Simulation summary

HfTaSi2O8 (C2/m), -2.25% biaxial strain in the (100) plane by r2SCAN+D3(BJ) => longest Ta bond length in the first coordination shell 2.025 Å, ε⊥ (normal to the (100) plane) 2.554 %
WZrK2O6 (#123), at p = 6 GPa by PET-OMat-S (machine-learned potential) => mean atomic volume 13.2 Å³ per atom
CrVB7C (#6), biaxially strained by +2.25% in the (001) plane, cell otherwise fixed by AM05 => theoretical band gap 0.00 eV
ordered Hf0.5Ti0.5O3, atomically thin sheet by GGA-PBE (remark: doubtful) => conduction band minimum below the vacuum level 5.95 eV
Cd6S2SeTe3 (#8), ε_biax = +1% in the (001) plane by Stillinger-Weber (force field) => mean atomic volume 30.0 Å³ per atom
NbTaO5 (#10), +0.75% [001]/[010] shear strain by WC (remark: doubtful: the cells may differ in a second way, such as a distortion that only some of them made, so their differences needn't come from the stated change) => theoretical band gap 1.60 eV
calcium oxide (CaO), at p = 6 GPa by PET-OMat-S (machine-learned potential) (remark: without LO-TO splitting) => highest-frequency Γ mode without LO–TO splitting 291 cm-1; vs measured: CaO (Fm-3m) at ambient pressure: highest zone-centre phonon 311 cm⁻¹
RbClF2 (#166) by GGA-PBEsol => harmonic average of the effective mass of holes over crystal directions 2.688 m0